formula & symmetry & system & functional & remark & calculated band gap [eV] & expt. \\
\hline
W8Ru6CoNi & Cmmm & - & LDA & - & 0.00 & - \\
intermetallic Fe$_{2}$Pd$_{3}$Ni & - & (100) film, about 12 Å thick ({112} on the underlying tetragonal axes), with Mn for the outermost Fe & PBEsol & - & 0.00 & - \\
Ca4Zn3Sn & R-3m & - & HSE06 & - & 0.00 & - \\
PtCu2 & I41/amd & (001) surface, 22.3 Å film & HSE06 & - & 0.00 & - \\
intermetallic MnFe$_{2}$Ni & P4mm & - & PBEsol & doubtful & 0.00 & - \\
BaSr3Cu2 & C2/m & (110) surface, 4.2 Å film & HSE06 & - & 0.00 & - \\
MgSn2O3 & Pmmn & sheet, 2 layers & HSE06+D3 & - & 2.16 & - \\
Ni2B & Fm-3m & (111) surface, 8.3 Å film & r2SCAN+rVV10 & - & 0.00 & bulk Ni2B (I4/mcm): band gap 0 eV (metallic, no gap) \\
intermetallic MgY$_{3}$Ir$_{2}$ & P4/mmm & - & HSE03 & - & 0.00 & - \\
intermetallic SrMgCu$_{2}$Zn$_{2}$ (11$\bar{2}$0) surface & P$\bar{3}$m1 & 8.6 Å film & r²SCAN & - & 0.00 & - \\
cobalt zirconium germanide (Co$_{2}$ZrGe$_{2}$) & I4/mmm & (100)-oriented surface, 5.7 Å film & HISS+SOC & - & 0.00 & - \\
titanium tungsten chromium nitride (TiWCr$_{2}$N$_{2}$) & P4mm & (110)-oriented surface, 4.1 Å film & HSE06 & - & 0.00 & - \\
potassium sodium antimonide (KNa$_{2}$Sb) & Fm$\bar{3}$m & (110)-oriented surface, 5.4 Å film & vdW-DF-cx & - & 0.65 & KNa2Sb (cubic, AlCu2Mn type, Fm-3m): band gap 1.0 eV (p-type) \\
intermetallic TiMnRh$_{2}$ & P4/mmm & - & PBEsol+DMFT & - & 0.00 & - \\
titanium molybdenum nitride (Ti$_{4}$MoN$_{4}$) & I4/m & (100)-oriented surface, 13.2 Å film & HISS & - & 0.00 & - \\
LiCdBO$_{3}$ & P$\bar{1}$ & - & HSE06 & - & 4.24 & - \\
CaIrIn4 & Pmma & - & HSEsol & - & 0.00 & - \\
intermetallic Sc$_{3}$Ir$_{2}$In$_{3}$ & - & (10-10) film, about 13 Å thick (on the ordered crystal's own axes) & r²SCAN & - & 0.00 & - \\
Ga2PAs & R-3m & - & PBEsol & - & 0.35 & Ga2PAs (alloy, F-43m): band gap 2.0 eV (300 K) \\
rhodium niobium oxide (RhNbO$_{4}$) & P2/c & - & HSE06 & - & 2.00 & - \\
niobium tungsten molybdenum carbide (Nb$_{2}$WMoC$_{4}$) & P3m1 & (11$\bar{2}$0)-oriented surface, 5.9 Å film & HISS & - & 0.00 & - \\
Ga$_{2}$TeSe & Pnma & sheet, 2 layers & HISS+SOC & - & 2.13 & GaTe0.5Se0.5 (alloy, monoclinic, C2/m): band gap 1.8 eV (nanostructure, photoluminescence) \\
ZrTiSi2O8 & I-4 & - & optB88-vdW & - & 2.44 & - \\
intermetallic Mg$_{8}$Pt$_{2}$Ni (110) surface & C2/m & 8.5 Å film & r²SCAN & - & 0.00 & - \\